Q: What does DFT-r2SCAN give for Zr3CoP2 [P21/m]?
A: The cell volume per atom is 16.7 Å3/atom.

Task: estimate the DFT-r2SCAN result for Sr2CuSi [Amm2].
Answer: cell volume per atom 28.2 Å3/atom

Q: What does revTPSS give for chalcostibite copper antimony disulfide [Pnma]?
A: The cell volume per atom is 20.4 Å3/atom.
Experimentally, it has a volume of 20.69 Å³/atom (diffraction).

Task: estimate the DFT-r2SCAN result for Y3Al2 [P42/mnm].
Answer: cell volume per atom 26.1 Å3/atom

Q: What does DFT-r2SCAN give for La3PdGe3 [Imm2]?
A: The cell volume per atom is 25.6 Å3/atom.

Task: estimate the r2SCAN+rVV10 result for elpasolite Cs2NaPuCl6.
Answer: cell volume per atom 31.3 Å3/atom

Q: What does r2SCAN+U give for La7AgMn8O23 [Pm]?
A: The cell volume per atom is 12.3 Å3/atom.

Task: estimate the DFT-r2SCAN result for LuNpON [Pmma].
Answer: cell volume per atom 16.8 Å3/atom

Q: What does DFT-r2SCAN give for CuMg30SnO32 [P4/mmm]?
A: The cell volume per atom is 9.5 Å3/atom.

Q: What does r2SCAN+rVV10 give for La6CP2 [P21/c]?
A: The cell volume per atom is 27.9 Å3/atom.

Task: estimate the r2SCAN+rVV10 result for Sr5P3 [P63/mcm].
Answer: cell volume per atom 29.6 Å3/atom

Task: estimate the DFT-r2SCAN result for RbTeF6 [R-3m].
Answer: cell volume per atom 17.3 Å3/atom

Task: estimate the HSE06+D3 result for spinel LiTi2O4 [Fd-3m].
Answer: cell volume per atom 10.3 Å3/atom
Experiment gives LiTi2O4 (Fd-3m) a volume of 10.55 Å³/atom (diffraction).

Q: What does r2SCAN+rVV10 give for RbMnS2 [C2/c]?
A: The cell volume per atom is 26.4 Å3/atom.

Q: What does r2SCAN+rVV10 give for C6H4Br5Mo2S4 [R-3]?
A: The cell volume per atom is 19.1 Å3/atom.
Experimentally, it has a volume of 19.10 Å³/atom (100 K, diffraction).

Q: What does r2SCAN+U give for Rb2NaNiF6 [I4/mmm]?
A: The cell volume per atom is 14.5 Å3/atom.

Q: What does DFT-r2SCAN give for Rb2KNp2O7 [P21]?
A: The cell volume per atom is 17.4 Å3/atom.

Q: What does r2SCAN+rVV10 give for Ba3Sr2As3 [P63/mcm]?
A: The cell volume per atom is 34.4 Å3/atom.

Task: estimate the r2SCAN+U result for MnRhSbO6 [C2/c].
Answer: cell volume per atom 10.9 Å3/atom

Task: estimate the r2SCAN+rVV10 result for Na2PaGeTe4 [P2/m].
Answer: cell volume per atom 30.9 Å3/atom

Q: What does r2SCAN+U give for Ti2TaO6 [P42nm]?
A: The cell volume per atom is 11.1 Å3/atom.

Q: What does PBE0 give for hcp dysprosium [P63/mmc]?
A: The cell volume per atom is 33.1 Å3/atom.
Experimentally, it has a volume of 31.53 Å³/atom (49 K, diffraction).

Task: estimate the r2SCAN+rVV10 result for FeMo2O8(O2) [P-1].
Answer: cell volume per atom 13.4 Å3/atom
Experimentally, it has a volume of 14.58 Å³/atom (diffraction).

Q: What does r2SCAN+rVV10 give for La6IrBr10 [P-1]?
A: The cell volume per atom is 35.3 Å3/atom.

Q: What does r2SCAN+rVV10 give for Ac2Br5 [P21/m]?
A: The cell volume per atom is 34.6 Å3/atom.

Q: What does DFT-r2SCAN give for Ca5Ge2Bi [I4/mcm]?
A: The cell volume per atom is 28.7 Å3/atom.

Task: estimate the r2SCAN+rVV10 result for Sr5SbP2 [I4/mcm].
Answer: cell volume per atom 31.9 Å3/atom

Q: What does DFT-r2SCAN give for Ba8PdP2 [C2/m]?
A: The cell volume per atom is 50.9 Å3/atom.

Q: What does DFT-r2SCAN give for CsPu3O9 [Cmmm]?
A: The cell volume per atom is 17.5 Å3/atom.